Calculations on SnGa in I-4m2 with DFT-PBE yield a calculated band gap of 0.0 eV.

Calculations on arsenic on the sulfur site in Cu2S in Cmcm (substitution level 1/8) with DFT-r2SCAN yield a substitution energy of 1.2 eV.

With DFT-PBE, we obtain for an ultrathin sheet of SnGe3S2Se6 (remark: doubtful) an electron affinity of 5.5 eV.

Calculations on a (010)-oriented surface of AlBNP in Cm (d_slab = 6.1 Å) with DFT-PBE yield an ionization potential of 4.9 eV.

With r2SCAN+D3(BJ), we obtain for a (110) film of AlAs (about 14 Å thick, with Sb for the outermost As) an ionization potential of 5.0 eV.

With DFT-PBEsol, we obtain for a neutral carbon-on-germanium antisite (site 1 of 2) in Si3CGe2 in P3m1 (24 atoms per supercell) a mean outward shift of the defect site's first shell of neighbours of -0.319 Å and a largest shift of a host atom of 0.325 Å.

With DFT-PBEsol, we obtain for a neutral hafnium-on-vanadium antisite in HfV2Si in Fm-3m (32 atoms per supercell) (remark: doubtful) a mean outward shift of the defect site's first shell of neighbours of 0.084 Å and a largest shift of a host atom of 0.090 Å.

Calculations on a neutral antimony vacancy (next to 4 In) in Ga3In4As4Sb3 in P1 (28 atoms per supercell) with SCAN yield a calculated gap between filled and empty levels of 0.000 eV.

With DFT-PBEsol, we obtain for a (001)-oriented surface of Sc2YN3 in Immm (d_slab = 19.5 Å) a surface energy of 3.0 J/m2.

With vdW-DF-cx, we obtain for phosphorus on the oxygen site (site 1 of 2) in Cr2MnO4 in I41md (substitution level 1/16) a net spin moment of the cell of 1 μB and a largest spin moment on one atom of 4.266 μB.

With DFT-PBE, we obtain for Ni2CuSn in Ama2 a volume of 13 Å³/atom. When Ni2CuSn (Fm-3m) is measured, the volume is 13.05 Å³/atom (diffraction).

With revPBE, we obtain for the (11-20) surface of AuAg in R-3m (5.8 Å film) (remark: doubtful: it includes the strain energy of another functional's geometry) a surface energy of 0.7 J/m2.

Calculations on Li3Ag in Fm-3m with DFT-r2SCAN yield a volume of 17 Å³/atom.

With DFT-PBE, we obtain for an ultrathin sheet of WS2 in P63/mmc (2-layer stack) an electron affinity of 3.7 eV. Measurements on WS2 (R3m) find an electron affinity of 3.62 eV (film, 1 layer, inverse photoemission with UPS).

With PET-OMAD-S (machine-learned potential), we obtain for Zn2SeTe in P3m1 a volume of 25 Å³/atom.

With DFT-PBEsol, we obtain for oxygen on the nitrogen site (next to 3 Ge) in Ge3Si3N8 in R3 (substitution level 1/16) (remark: doubtful) a substitution energy of -0.1 eV.

Calculations on La3ThZn2 in Fmm2 with DFT-r2SCAN yield a density of states within about 0.4 eV of the Fermi level of 1.081 states/eV per atom, a highest zone-centre vibration of the computed cell of 191.6 cm⁻¹ and an energy of mixing from Th2Zn and La2Zn in the I4/mcm structure of 25.58 meV/atom.

Calculations on Ga2LiNaTe4 in I-4 with DFT-PBEsol yield a formation energy of -0.5 eV/atom.

With optB88-vdW, we obtain for an ultrathin sheet of Sn5S7Se3 in Cm (1-layer-thick film) (remark: doubtful) an electron affinity of 5.6 eV.

With DFT-PBE, we obtain for a (11-20)-oriented surface of Al3InP4 in P3m1 (d_slab = 7.9 Å) a surface energy of 0.7 J/m2.

With DFT-PBE, we obtain for the (11-20) surface of K2PtSi2 in P-3m1 (8.6 Å film) (remark: doubtful: the cells may differ in a second way, such as a distortion that only some of them made, so their differences needn't come from the stated change) a surface energy of 0.2 J/m2.

Calculations on oxygen on the fluorine site (1-fold site) in SnF4 in I4/mmm (doped with 25% oxygen and biaxially strained by +0.8% in the (001) plane) with rev-vdW-DF2 yield a lattice constant a of 4.157 Å, a lattice constant c of 8.036 Å, a mean distance from the doped site to its nearest neighbour of 1.979 Å and a change in volume per atom of 2.305 %.

With PBE0@PBE, we obtain for a (110)-oriented surface of Si2N2O in Cmc21 (d_slab = 18.8 Å) a calculated band gap of 6.1 eV.

With HSE06@PBE, we obtain for a sheet of Ga2TeSe in R3m (1 layer) (remark: doubtful) an ionization potential of 5.5 eV.

With DFT-PBEsol, we obtain for SnP in I4mm a lattice constant a of 3.825 Å, a lattice constant c of 5.921 Å, a density of 5.737 g/cm³, a mean distance to the nearest neighbour of 2.617 Å and a shortest distance between two atoms of 2.617 Å. When SnP (I4mm) is measured, a = 3.831, c = 5.963 Å (GeP type, tetragonal, high-pressure phase quenched to ambient, powder X-ray diffraction) and the density is 5.68 g/cm³ (GeP type, tetragonal, high-pressure phase quenched to ambient, powder X-ray diffraction).

With DFT-PBE, we obtain for a neutral Zn vacancy (site 1 of 3) in CdZn3O4 in P3m1 (32-atom cell, from the pure elements) (remark: doubtful: it includes the strain energy of another functional's geometry) a formation energy of 5.2 eV.

Calculations on a neutral arsenic-on-molybdenum antisite (site 2 of 3) in Mo3NbAs4 in Pm (biaxial ε∥ = -1%, (001) plane in the ordered lattice's basis, cell size 32 atoms, μi at pure-element values) with DFT-PBEsol yield a formation energy of 2.1 eV.

With DFT-PBE, we obtain for a neutral rubidium vacancy in rock-salt RbBr in Fm-3m (32-atom simulation cell, Br-rich chemical potentials) (remark: doubtful: it includes the strain energy of another functional's geometry) a formation energy of 1.1 eV.

With vdW-DF-cx, we obtain for Sn2PtS2Se4 in Cm (remark: doubtful: the gap is so narrow that the bands may be inverted) a hole mass (harmonic mean over directions) of 0.460 m_e.

Calculations on HfZrTi6N8 in P2/m with GFN1-xTB (tight binding) yield a transverse speed of sound in a polycrystal of 3.973 km/s and an elastic Debye temperature of 624.2 K.

With r2SCAN+D3(BJ), we obtain for an ultrathin sheet of CdCl2 in R-3m (1-layer-thick film) an electron affinity of 3.8 eV.

With DFT-PBEsol, we obtain for a (110)-oriented surface of c-BN (d_slab = 5.1 Å) an electron affinity of 4.0 eV. In experiments on BN (cubic, F-43m), the electron affinity is -0.3 eV.